DFT results

Formula & Space group & System & Theory & Remark & Result & experiment \\
\hline
Ga7As6Sb & I-4m2, tetragonal & - & r2SCAN meta-GGA & - & calculated maximum gap around the Fermi energy 0.640 eV; calculated energy of the lowest unoccupied state relative to the highest occupied state 0.640 eV & - \\
AlYO2S & P4mm, tetragonal & V_S⁰ center, calculated in a cell of 40 atoms & sX-LDA & - & calculated maximum gap around the Fermi energy 2.013 eV; calculated energy of the lowest unoccupied state relative to the highest occupied state 2.013 eV & - \\
β-Li3TaO4 & C2/c & Ru substituting for Ta, 1 in 4 & GW (G₀W₀@r2SCAN) & - & calculated maximum gap around the Fermi energy 3.538 eV; calculated energy of the lowest unoccupied state relative to the highest occupied state 3.538 eV & undoped Li3TaO4 (C2/c): smallest direct gap 4.85 eV (diffuse reflectance) \\
KLiSO4 & P63 & P substituting for O (2-fold site), 1 in 24 & HSE06 hybrid DFT & - & calculated maximum gap around the Fermi energy 3.335 eV; calculated energy of the lowest unoccupied state relative to the highest occupied state 1.252 eV; cell spin magnetic moment 1 Bohr magnetons; largest on-site spin moment 0.364 Bohr magnetons & - \\
MgO & Fm-3m & - & DD-RSH-CAM & - & calculated maximum gap around the Fermi energy 8.597 eV; calculated energy of the lowest unoccupied state relative to the highest occupied state 8.597 eV & band gap 7.8 eV (rock-salt, approximate) \\
ilmenite-type ZnGeO3 & - & W_Zn center, on 1 of 8 sublattice sites & HSE06 hybrid DFT & doubtful: the moment doesn't fit the electron count, so bands are partly filled on this k-mesh & calculated maximum gap around the Fermi energy 3.086 eV; calculated energy of the lowest unoccupied state relative to the highest occupied state 0.000 eV; cell spin magnetic moment 3 Bohr magnetons; largest on-site spin moment 1.715 Bohr magnetons & - \\
Cr3InMg2S8 & R-3m, rhombohedral & Fe_Mg center, on 1 of 4 sublattice sites & HSE06 hybrid DFT & not the ground state; doubtful & calculated maximum gap around the Fermi energy 1.342 eV & - \\
Cs2CaMnF6 & Fm-3m & O substituting for F, 1 in 18 & HSE06 hybrid DFT & - & calculated maximum gap around the Fermi energy 3.559 eV; calculated energy of the lowest unoccupied state relative to the highest occupied state 3.559 eV; cell spin magnetic moment 14 Bohr magnetons; largest on-site spin moment 4.489 Bohr magnetons & - \\
chalcopyrite MgSiP2 & - & - & vdW-DF2 & - & calculated maximum gap around the Fermi energy 1.622 eV; calculated energy of the lowest unoccupied state relative to the highest occupied state 1.622 eV & band gap 2.03 eV (chalcopyrite, 298 K, pseudodirect, E perpendicular to c, photoconductivity) \\
ordered Ge0.5Si0.5O2 & I-4, tetragonal & In_Si center, doped with 20% indium & DFT (PBEsol) & - & calculated maximum gap around the Fermi energy 3.939 eV; calculated energy of the lowest unoccupied state relative to the highest occupied state 0.073 eV & - \\
CrInBaF6 & P3m1, trigonal & - & HSE06 hybrid DFT & - & calculated maximum gap around the Fermi energy 4.229 eV; calculated energy of the lowest unoccupied state relative to the highest occupied state 4.229 eV; largest on-site spin moment 2.572 Bohr magnetons & - \\
NaBS2 & R-3c, rhombohedral & - & vdW-DF3-opt2 & - & calculated maximum gap around the Fermi energy 2.404 eV; calculated energy of the lowest unoccupied state relative to the highest occupied state 2.404 eV & - \\